Calculations on LuAg$_{2}$ (space group I4/mmm) with SevenNet-0 (machine-learned potential) yield a volume of 21 Å³/atom.
With DFT-PBEsol, we obtain for bcc columbium a volume of 17 Å³/atom. Experiment gives Nb (Im-3m) a volume of 18.07 Å³/atom (diffraction).